DFT results

* tetragonal SrTiO3 in I4/mcm: DFT (PBEsol) (remark: doubtful) harmonic average of the effective mass of holes over crystal directions 1.515 m_0
* tetragonal Ca2TiSnO6 in No. 87: DFT (PBEsol) (remark: doubtful: it includes the strain energy of another functional's geometry) formation energy from the elements -2.7 eV atom⁻¹
* rhombohedral BST50 (BaSrTi2O6) in No. 160, (0001) biaxial strain, ε = +2%: PBEsol+SOC elastic strain energy 9.978 meV per atom, mean in-plane stress (negative in compression) 6.282 GPa
* tetragonal Cd2SeTe in No. 123: PET-MAD-S 1.6 (machine-learned potential) volume 26 Å^3/atom
* Sn3SiGe4 in P-43m, +1.2% biaxial strain in the (001) plane: optB88-vdW theoretical band gap Eg 0.0 eV
* rhombohedral H2SnMoO6 in No. 148: DFT (PBE) volume 9 Å^3/atom
* orthorhombic Co5Ni3Ge4 in No. 25: DFT (PBEsol) formation energy from the elements -0.2 eV atom⁻¹
* cubic Cs3Sb in Fm-3m, +1.2% uniaxial strain along [110]: DFT (PBE) (remark: doubtful) harmonic average of the effective mass of holes over crystal directions 0.665 m_0
* trigonal WRe3Se2Te6 in No. 156: DFT-LDA (remark: doubtful: it includes the strain energy of another functional's geometry) formation energy from the elements 0.1 eV atom⁻¹
* titanium ditelluride (TiTe2), 2D form: DFT (PBE) density of states within about 0.2 eV of the Fermi energy 0.478 states/eV per atom, average in-plane Young's modulus of the sheet 40.68 N/m
* monoclinic Li2TaNbO6 in No. 12: vdW-DF (remark: doubtful: it includes the strain energy of another functional's geometry) total-energy difference E − E(ordered C2) -0.308 meV per atom
* rhombohedral titanium aluminide (TiAl) in No. 166: DFT (PBEsol) a-axis lattice constant 2.849 Å, lattice parameter c 13.92 Å, mass density 3.811 g cm⁻³, average nearest-neighbor distance 2.844 Å; vs expt.: TiAl (γ, tetragonal, P4/mmm): density = 3.84 g/cm³
* monoclinic CaMnO2 in No. 12, (001) biaxial strain, ε = -1.6%: DFT (PBE) highest spin magnetic moment among all atomic sites 4.411 μB, elastic strain energy 5.415 meV per atom, mean in-plane stress (negative in compression) -4.176 GPa
* MgGeN2 in R3m: DFT (PBEsol) (remark: doubtful: the gap is so narrow that the bands may be inverted) CBM effective mass 0.10 m_0
* rutile TiO2 in P42/mnm, -3% biaxial strain in the (001) plane: PW91 lowest optical phonon frequency at Γ (imaginary shown as negative) 56.84 cm^-1
* tetragonal PbCdS2 in No. 140, P = 3 GPa: DFT (PBE) volume 22 Å^3/atom
* A15 Nb3Pt, P = 6 GPa: PET-OMat-S (machine-learned potential) (remark: without LO-TO splitting) ω_max(Γ) 307 cm^-1
* CoNi2O4 spinel in No. 227: DFT-LDA (remark: doubtful) net magnetization 0.1 μB/atom
* tetragonal Cs2AuSbCl6 in No. 123: DFT (PBEsol) (remark: doubtful) N(EF) 0.185 states/eV per atom
* rhombohedral GaAlSb2 in No. 160, -4.5% axial strain along [11-20] at fixed cross-section: PET-OMat-S (machine-learned potential) elastic strain energy 18.84 meV per atom, uniaxial normal stress (compression negative) -4.557 GPa
* tetragonal Ba2TiTaO6 in No. 123: MS2 theoretical band gap Eg 0.0 eV
* rhombohedral WNbCSi in No. 160, (0001) biaxial strain, ε = +1.2%: r2SCAN meta-GGA density of states within about 0.2 eV of the Fermi energy 0.710 states/eV per atom, Fermi velocity averaged over the Fermi surface 4.079 10⁵ m/s, elastic strain energy 1.736 meV per atom, mean in-plane stress (negative in compression) 2.007 GPa
* orthorhombic CoAuInBi in No. 31: DFT-LDA theoretical band gap Eg 0.0 eV
* monoclinic Sn3Ge5 in No. 6, under +3% shear between [100] and [010]: GFN1-xTB (tight binding) elastic strain energy 1.737 meV per atom, shear stress τ 0.725 GPa
* tetragonal niobium phosphide (NbP) in No. 109, (001) biaxial strain, ε = -2%: PET-MAD-S 1.6 (machine-learned potential) (remark: without LO-TO splitting) ω_max(Γ) 380 cm^-1; vs expt.: unstrained NbP (non-centrosymmetric body-centred tetragonal (NbAs type), I41md): highest zone-centre phonon = 389.2 cm⁻¹ (single crystal, 300 K, polarized micro-Raman)
* tetragonal PbSnO2Se in No. 123: DFT (PBEsol) volume 18 Å^3/atom
* trigonal WMoS2Se2 in No. 156, +2% axial strain along [11-20] at fixed cross-section: DFT-LDA (remark: doubtful) CBM effective mass 0.55 m_0
* monoclinic LaYTa2O8 in No. 3: DFT-LDA volume 13 Å^3/atom
* cubic Pb2ZrSnO6 in No. 225: DFT (PBEsol) volume 14 Å^3/atom
* M'-lutetium tantalate in No. 13, +2% axial strain along [010] at fixed cross-section: DFT (PBE) harmonic average of the effective mass of holes over crystal directions 2.572 m_0
* orthorhombic MgTiGeO5 in No. 38, (010) biaxial strain, ε = +2.4%: DFT (PBEsol) CBM effective mass 0.99 m_0
* trigonal MgZn3S2Se2 in No. 156, +3% axial strain along [1-100] at fixed cross-section: optB88-vdW CBM effective mass 0.15 m_0